Calculations on VSi [Fm-3m] with r2SCAN yield a B_0 of 146 GPa.

With AM05, we obtain for wurtzite ZnS [P63mc] a B_0 of 76 GPa. Experimentally, it has a bulk modulus of 76 GPa (single crystal).

With PBE, we obtain for B2NP [P3m1, trigonal] a B_0 of 214 GPa.

Calculations on AlRuO3 [Pm-3m, cubic] with PBE (remark: not the ground state; doubtful) yield a B_0 of 164 GPa.